[GGA-PBEsol] Ba2TiSnO6 (barium titanium tin oxide) (Fm-3m): volume per atom = 13.2 Å3/atom
[MACE-MPA-0 (machine-learned potential)] layered perovskite Sr2RuO4 (I4/mmm), H incorporated on the O sublattice (H_O) (next to 1 Ru), 1 in every 20 substituted: substitution energy E_sub = 2.98 eV
[HSE] Ag2CuSnS4 (silver copper tin sulfide) (I-4), Al incorporated on the Sn sublattice (Al_Sn), 1 in every 4 substituted: substitution energy E_sub = -0.84 eV
[HSE] ordered Mg0.75Cd0.25Te (P-4m2), Se incorporated on the Te sublattice (Se_Te) (next to 2 Cd and 2 Mg), 1 in every 16 substituted: calculated widest DOS gap near the Fermi level EF = 2.637 eV, calculated highest occupied to lowest unoccupied eigenvalue gap = 2.637 eV [experiment: Mg0.75Cd0.25Te (alloy, F-43m): band gap = 2.8 eV (film)]
[r²SCAN] In2PBi (I-42d), neutral P vacancy (V_P), supercell size: 32 atoms, reference: pure elements (remark: doubtful): defect formation energy = 2.26 eV
[SOGGA11] Cu2Ti3CrS8 (R-3m), Te substituting for S (next to 1 Cu and 3 Ti), 1 in 16 (remark: not the ground state): DOS within ~0.4 eV of EF = 0.458 states/eV per atom, largest local magnetic moment (spin contribution) = 2.717 μB
[r²SCAN+D3(BJ)] UB2O6 (C2/c), sheet, thickness of 2 layers: ⟨dNN⟩ = 1.482 Å, geometric thickness (center to center of the outermost atoms) = 7.843 Å, average spacing between neighboring layers = 4.378 Å
[r²SCAN+D3(BJ)] HfSHBr (R3m), sheet, 1 layer (remark: doubtful): E_vac − E_CBM = 4.14 eV
[DFT-LDA] Nb2Fe (I4/mcm), Mn substituting for Fe, 1 in 8: DOS within ~0.4 eV of EF = 1.208 states/eV per atom
[r²SCAN] Rb5AgAs2 (rubidium silver arsenide) (R-3m), Se incorporated on the As sublattice (Se_As), 1 in every 8 substituted: unit-cell parameter a = 5.994 Å, c lattice constant = 28.41 Å, average distance from the dopant site to its nearest neighbor = 2.619 Å, atomic volume change ΔΩ/Ω0 = 1.529 %
[PET-OMat-S (machine-learned potential)] Hf-Ti-Zn compound HfTi2Zn3 (P4/mmm) (remark: without LO-TO splitting): highest optical phonon frequency at Γ = 240 cm-1
[r²SCAN+D3(BJ)] K2CaSn2S4 (potassium calcium tin sulfide) (C2/m), (100) slab, 19.5 Å slab: valence band maximum below the vacuum level = 4.24 eV
[r²SCAN] Ta-Cr compound Ta4Cr3 (P6/mmm): unit-cell parameter a = 4.867 Å, c lattice constant = 5.234 Å
[HSEsol] TlF3 (thallium fluoride) (Pnma), (010) slab, 10.6 Å slab: calculated Eg = 3.39 eV
[r²SCAN] MgPdAuZn5 (C2/m): average nearest-neighbor distance around Pd (CN = 11) = 2.719 Å, average nearest-neighbor distance around Au (CN = 11) = 2.739 Å
[HSE] Pb7S3SeTe3 (Cm), neutral Pb-on-S antisite (Pb_S) (site 3 of 3), supercell size: 42 atoms, reference: pure elements (remark: doubtful: it includes the strain energy of another functional's geometry): defect formation energy = 2.95 eV